First-principles data

| Compound | Symmetry | Case | Method | Remark | Result | experiment |
|---|---|---|---|---|---|---|
| K₂PtBr₄ (potassium tetrabromoplatinate(II)) | #123 | - | hybrid DFT (HSE06) | - | calculated direct gap E_g^dir 2.79 eV | - |
| RbTl₃Cr₂O₈ | #11 | - | r2SCAN+rVV10 | - | cell volume per atom 17.3 Å3/atom | - |
| K₂In₂SnO₆ | #12 | - | phonons at Γ and the response to a field (r2SCAN) | - | static dielectric constant ε_s (AMSET input) 8.4; effective polar-mode energy E_po 54 meV | - |
| Li2Sr3Hf8N12 | R-3m | - | DFT (r2SCAN) | - | net spin moment 0.00 μB/atom | - |
| RbKSe | #62 | - | r2SCAN+rVV10 | - | E_f -1.30 eV per atom | - |
| Nb₂B | #63 | - | anisotropic Eliashberg theory in PBEsol | - | T_c obtained by solving the anisotropic Eliashberg equations 0.7 K | - |
| LiMgSBr | #129 | - | DFT-LDA | - | absorption length at 30.4 nm (TDDFT) 225.0 nm; absorption length at 58.4 nm (TDDFT) 20.4 nm; TDDFT reflectance at 30.4 nm 0.19 %; TDDFT reflectance at 58.4 nm 5.8 %; optical penetration depth at 30.4 nm divided by that at 58.4 nm 11.0 | - |
| V₂O₅ (vanadium pentoxide) | #12 | - | hybrid DFT (HSE06) | - | calculated direct gap E_g^dir 3.97 eV | V2O5 (Pmmn): smallest direct gap 2.3 eV (powder, diffuse reflectance) |
| RhSeCl | P63mc | - | r2SCAN+rVV10 | - | E_f -0.76 eV per atom | - |
| TlPd₂S₃ | #164 | - | DFT (r2SCAN) | - | optical dielectric constant calculated with r2SCAN 16.06 | - |
| ZnS (zinc sulfide) | #186 | temperature: 300 | Boltzmann equation in PET-MAD, on a structure that the potential relaxed and DFT didn't | - | average lattice thermal conductivity at 300 K from the Boltzmann transport equation with a machine-learned potential 27.19 W/m·K; average isotopically pure lattice thermal conductivity at 300 K (BTE, machine-learning potential) 30.33 W/m·K; average phonon linewidth-to-frequency ratio at 300 K from the Boltzmann transport equation with a machine-learned interatomic potential 1.8 %; ratio of coherences' conductivity κ_C to total lattice thermal conductivity at 300 K (Boltzmann equation, machine-learned force field) 2 %; four-phonon scattering fraction for heat-carrying phonons at 300 K (BTE, MLIP) 19 %; phonon mean free path at 50% cumulative lattice thermal conductivity at 300 K (BTE, machine-learning potential) 278.4 nm | ZnS (zincblende, F-43m): thermal conductivity 0.26 W/(cm K) (300 K) |
| Li4WO5 | P-1 | - | r2SCAN+U | - | density 5.46 g/cm^3; decomposition energy (negative if stable) -48 meV per atom | - |
| BaCuSbSe₃ | #9 | - | hybrid DFT (HSE06) | - | cell volume per atom 26.6 Å3/atom | - |
| Rb₂SeBr₄ | #123 | - | r2SCAN+rVV10 with independent particles and HSE06's gap, where absorption reaches 1 per μm | by direct transitions alone, 1.48 eV above the indirect gap | photon energy at which the absorption coefficient reaches 1 μm⁻¹ 3.93 eV | - |
| K₂SnO₂ | #19 | - | hybrid DFT (HSE06) | - | calculated direct gap E_g^dir 3.20 eV | - |
| CsIr2Bi2 | I4/mmm | wavelength: 633, thickness: 10 | DFT (r2SCAN) | - | reflectance contrast between polarisations at 633 nm 14 points; volume-normalized absorption cross-section of a small spherical particle in water, averaged over λ = 400–700 nm 14.2 μm² per μm³; volume-normalized absorption cross-section of a small spherical particle in water, averaged over λ = 700–1350 nm 4.3 μm² per μm³; imaginary part of the interband dielectric function averaged over 800–2500 nm 5.7 | - |